{"formula": "ordered Hf0.75Ti0.25N", "sg": "#221", "xc": "r2SCAN+rVV10", "density of states within about 0.4 eV of the Fermi energy [states/eV per atom]": 0.357}
{"formula": "barium germanide Ba5Ge3", "sg": "#130", "case": "neutral missing germanium atom (next to 1 Ge), 32-atom supercell", "xc": "rev-vdW-DF2", "density of states within about 0.4 eV of the Fermi energy [states/eV per atom]": 0.618}
{"formula": "MoSiC2", "sg": "#156", "xc": "WC", "density of states within about 0.4 eV of the Fermi energy [states/eV per atom]": 0.339}
{"formula": "Co", "sg": "Fm-3m", "xc": "r²SCAN", "density of states within about 0.4 eV of the Fermi energy [states/eV per atom]": 0.724, "electron spin polarization in an energy window around EF [%]": -66.37, "maximum atom-resolved spin moment [μB]": 1.882, "measured": "Co (cubic close-packed (fcc), nanocrystalline, Fm-3m): ordered moment = 1.8 μB (film, 21.6 nm, for Co, 300 K, SQUID magnetometry)"}
{"formula": "δ-molybdenum mononitride", "sg": "#186", "case": "phosphorus atom occupying a nitrogen lattice site (site 2 of 2), substitution level 1/16", "xc": "GGA-PBEsol", "density of states within about 0.4 eV of the Fermi energy [states/eV per atom]": 0.443}
{"formula": "Si4GeC3", "sg": "P-43m", "case": "neutral Ge interstitial, 32-atom cell", "xc": "GGA-PBEsol", "density of states within about 0.4 eV of the Fermi energy [states/eV per atom]": 0.102}
{"formula": "Zr2As3P", "sg": "Pm", "xc": "r²SCAN", "density of states within about 0.4 eV of the Fermi energy [states/eV per atom]": 0.159}
{"formula": "ordered W0.5Mo0.5N", "sg": "#156", "case": "neutral boron in an interstitial position, 32-atom supercell", "xc": "GGA-PBE", "density of states within about 0.4 eV of the Fermi energy [states/eV per atom]": 0.400}
{"formula": "WGeSi", "sg": "#107", "xc": "GGA-PBEsol", "density of states within about 0.4 eV of the Fermi energy [states/eV per atom]": 0.189}
{"formula": "manganese(III) arsenate (MnAsO4)", "sg": "#63", "xc": "DFT-LDA", "density of states within about 0.4 eV of the Fermi energy [states/eV per atom]": 0.159, "maximum atom-resolved spin moment [μB]": 3.854}
{"formula": "bcc tantalum metal", "xc": "GGA-PBE", "density of states within about 0.4 eV of the Fermi energy [states/eV per atom]": 1.312}
{"formula": "europium hexaboride (EuB6)", "sg": "#221", "case": "neutral missing europium atom, 28-atom supercell", "xc": "GGA-PBEsol", "remark": "doubtful", "density of states within about 0.4 eV of the Fermi energy [states/eV per atom]": 0.407, "electron spin polarization in an energy window around EF [%]": 83.48}